Calculated properties

Within DFT (LDA), WAlGe (I4mm) is found to have a theoretical band gap of 0.0 eV.

A (1 0 0) slab of AlCo2Zr2 (P4/mbm) (slab thickness = 10.3 Å) was studied in DFT-HSE06, where its work function equals 3.5 eV.

Within HISS, InGa5Te4S2 (Cm) is found to have a mean electron mass of 0.36 m_e.

Within DFT-HSE06, Ba3O4Pd (I4/mmm) is found to have an onset of strong absorption (10 per μm) of 4.509 eV, a reflectance at 589 nm of 13.77 %, a refractive index at 589 nm of 2.180, an extinction coefficient at 589 nm of 0.000, a refractive index at 193 nm of 2.115 and an extinction coefficient at 193 nm of 1.044.

Within DFT (LDA), the neutral Sn vacancy (V(Sn)) in PdSnTi6 (Pm-3) (supercell size: 32 atoms) is found to have a density of states within about 0.4 eV of the Fermi level of 1.394 states/eV per atom.

AgLa2OP2 (C2/m) was studied in MS0 (remark: doubtful: it includes the strain energy of another functional's geometry), where its energy of formation equals -1.8 eV/atom.

Within DFT-PBEsol, an Os atom occupying a Fe lattice site (Os(Fe)) in iron digermanide (I4/mcm) (substitution level 1/8) is found to have a substitution energy of 0.6 eV.

Within DFT-PBEsol, As4CrMo (Cm) is found to have an energy of formation of -0.2 eV/atom.

Within DFT-PBEsol, a Li atom occupying a Zn lattice site (Li(Zn)) (site 2 of 4) in Cd2STe5Zn4 (P1) (substitution level 1/8) is found to have a substitution energy of -0.1 eV.

Within WC, a Ru atom occupying a Li lattice site (Ru(Li)) in ferroelectric lithium metaniobate (x_Ru = 12.5%) is found to have a theoretical widest gap near the Fermi level of 1.457 eV and a theoretical gap between filled and empty levels of 0.000 eV. In the lab, undoped LiNbO3 (R3c) shows a band gap of 4.0 eV (approximate).

Within DFT-r2SCAN, CuGa2Hf2 (P4/mbm) is found to have a lattice constant a of 6.367 Å, a lattice constant c of 4.183 Å, a density of 10.97 g/cm³, a mean distance to the nearest neighbour of 2.567 Å and a shortest distance between two atoms of 2.464 Å.

Within HISS, a (1 1 0) slab of Au2GaSb (I-42d) (slab thickness = 11.2 Å) is found to have a density of states within about 0.2 eV of the Fermi level of 0.319 states/eV per atom.

A neutral Cd vacancy in MgCdZn2O4 (P-42m) (32-atom cell) was studied in DFT (LDA), where its theoretical widest gap near the Fermi level equals 0.862 eV and its theoretical gap between filled and empty levels equals 0.000 eV.

A (1 0 0) slab of AuInTe2 (P21) (slab thickness = 13.7 Å) was studied in DFT-PBEsol, where its electron affinity equals 4.7 eV.

Within DFT-HSE06, zinc blende boron monophosphide (F-43m) is found to have a median energy of the optical transitions of 7.235 eV.

wolframite indium orthotantalate (P2/c) was studied in DFT (LDA), where its theoretical widest gap near the Fermi level equals 3.483 eV and its theoretical gap between filled and empty levels equals 3.483 eV.

A (1 0 0) slab of cadmium(II) selenide (Pmmn) (slab thickness = 6.5 Å) was studied in DFT-PBEsol, where its electron affinity equals 4.3 eV. In experiments on CdSe (wurtzite, P63mc), the electron affinity is 4.95 eV (300 K).

Within MACE-MPA-0 (machine-learned potential), a (1 1 0) slab of ordered CoGa0.5Al0.5 (Fm-3m) (slab thickness = 8.0 Å) is found to have a surface energy of 1.8 J/m2.

La2Rh3NiAs4 (P-4m2) was studied in DFT-r2SCAN, where its lattice constant a equals 4.347 Å and its lattice constant c equals 9.730 Å.

A Cu atom occupying an Ag lattice site (Cu(Ag)) (5-fold site) in Ag3BaSn (I4mm) (substitution level 1/15) was studied in DFT-HSE06, where its density of states within about 0.4 eV of the Fermi level equals 0.343 states/eV per atom.

A neutral Rh-on-Ge antisite defect (Rh(Ge)) in Al6Ge2Rh (P31m) (supercell size: 54 atoms) was studied in HISS, where its density of states within about 0.4 eV of the Fermi level equals 0.211 states/eV per atom.

Within DFT (LDA), a Si atom occupying a Sb lattice site (Si(Sb)) (6-fold site) in a sheet of Bi2S3Sb2Se3 (substitution level 1/12) is found to have a theoretical widest gap near the Fermi level of 0.821 eV and a theoretical gap between filled and empty levels of 0.000 eV.

ZrO2 (C2/m) was studied in DFT-r2SCAN, where its volume equals 15 Å³/atom. Experimentally, ZrO2 (P21/c) has a volume of 11.74 Å³/atom (diffraction).

AlCa3O (Pm-3m) was studied in DFT-r2SCAN, where its lattice constant a equals 4.831 Å, its density equals 2.404 g/cm³, its mean distance to the nearest neighbour equals 2.616 Å and its mean distance from Al to its 12 nearest neighbours equals 3.416 Å.

A neutral Co interstitial in CoSe (P-3m1) (36-atom cell, Co-rich) was studied in PET-OMat-S (machine-learned potential) (remark: doubtful: it includes the strain energy of another functional's geometry), where its defect formation energy equals 1.3 eV.

Within TPSSh, Se substituting for N (site 3 of 3) in α-P3N5 (C2/c) (1 in 30) is found to have a theoretical widest gap near the Fermi level of 1.729 eV, a theoretical gap between filled and empty levels of 1.109 eV, a net spin moment of the cell of 1 μB and a largest spin moment on one atom of 0.170 μB. Measurements on P3N5 (amorphous) find an optical gap of 5.1 eV (film, approximate value).

A neutral Y vacancy (site 1 of 2) in LaY4Se5 (R-3m) (30-atom cell) was studied in DFT-PBEsol, where its density of states within about 0.4 eV of the Fermi level equals 0.446 states/eV per atom.

Within AM05, a (100)-cut slab of Al2InZn2 (thickness t ≈ 10 Å (ordered-cell indices), Mg substitution at the outermost In sites) (remark: doubtful) is found to have a density of states within about 0.2 eV of the Fermi level of 0.472 states/eV per atom.

Within MACE-MPA-0 (machine-learned potential), a neutral native C interstitial (C(i)) in trinickel carbide (P6322) (Ni-rich case, periodic cell with 24 atoms) is found to have a defect formation energy of 1.2 eV.

Within vdW-DF3-opt1, a neutral Bi-on-Li antisite defect (Bi(Li)) (site 1 of 2) in BiBr6Li2Na (R3) (supercell size: 40 atoms) is found to have a theoretical widest gap near the Fermi level of 1.907 eV and a theoretical gap between filled and empty levels of 1.907 eV.

Nb4PtTa5 (P4/mmm) was studied in DFT-PBEsol, where its lowest optical phonon at the zone centre (negative if imaginary) equals 38.48 cm⁻¹.

A neutral Cu interstitial in AgIn5S4Se4 (P-42m) (28-atom cell, from the pure elements) was studied in DFT-PBEsol, where its defect formation energy equals 0.4 eV.